Computed values

Au2PdPbO4 in #119 / PBEsol / calculated Eg 0.00 eV
SnO in #31, at a pressure of 3 GPa / HSE06 / calculated Eg 1.90 eV [experiment: SnO (P4/nmm) at ambient pressure: band gap = 0.7 eV]
Ga4Te2SeS in #156 / GW (G0W0 from PBEsol) / calculated Eg 0.76 eV
BiAs5Se2Te7, two-dimensional crystal / HSE06 / calculated Eg 0.90 eV
Sn4Se5Te3 in #156, lattice parameters set to W4Se5Te3 values / PBE+D3(BJ) / calculated Eg 0.00 eV
AlN in #225, +1.6% biaxial strain parallel to (111), zero out-of-plane strain / PBE+D4 / calculated Eg 4.19 eV [experiment: unstrained AlN (hexagonal): band gap = 6.2 eV (300 K, direct)]
GaAlN2 in P3m1, +2% uniaxial strain along [11-20] / WC / calculated Eg 2.74 eV
Pb2SSe in #12 / PBEsol / calculated Eg 0.17 eV [experiment: PbS0.5Se0.5 (alloy, Fm-3m): band gap = 0.33 eV (300 K)]
Nb2CN in P-3m1, +1% biaxial strain in the (0001) plane / LAK / calculated Eg 0.00 eV
Sn6SiO8 in #186, (0001) in-plane biaxial strain of -2.4% / PBE+D3 / calculated Eg 1.29 eV
insoluble anhydrite (CaSO4), (001) in-plane biaxial strain of -1.6% / AM05 / calculated Eg 6.31 eV
antifluorite Mg2Ge / HSE06 / calculated Eg 0.55 eV [experiment: band gap = 0.55 eV (polycrystal, thermal gap, extrapolated to 0 K)]
Ga2AlBAs4 in Pm, -1.5% uniaxial strain along [100] / PBEsol0 / calculated Eg 1.84 eV
cubic perovskite CsCdF3, +3.6% [001] uniaxial strain / PBE / calculated Eg 3.12 eV
Al2AsSb in P-4m2, P222 order / HSE06 / calculated Eg 1.39 eV
cubic vacancy-ordered double perovskite Rb2SnI6 / PBEsol (remark: doubtful: the gap is so narrow that the bands may be crossed or inverted) / calculated Eg 0.07 eV
GaSb-I / LDA / calculated Eg 0.15 eV [experiment: band gap = 0.67 eV (direct)]
SnHfO4 in Cmmm / PBE0 / calculated Eg 4.62 eV
ZrHf2SiO8 in #6 / HSE06@PBE / calculated Eg 4.68 eV
CdZnSSe in #156 / PBEsol / calculated Eg 1.18 eV [experiment: Cd0.5Zn0.5S0.5Se0.5 (wurtzite, P63mc): band gap = 2.45 eV (film, 300 K, optical transmission)]
R8 Si in #148, (0001) in-plane biaxial strain of +1% / PBE / calculated Eg 0.00 eV [experiment: unstrained Si (cubic, Fd-3m): band gap = 1.12 eV (298 K)]
InGa3O6 in R3, +2.4% uniaxial strain along [0001] / GLLB-SC / calculated Eg 3.66 eV [experiment: In0.5Ga1.5O3 (alloy, monoclinic beta-Ga2O3 type (dominant), C2/m): band gap = 4.55 eV (film)]
Cs2TaNbO6 in Pmm2 / PBEsol / calculated Eg 1.86 eV
CdGeI6, two-dimensional crystal / PBE / calculated Eg 0.44 eV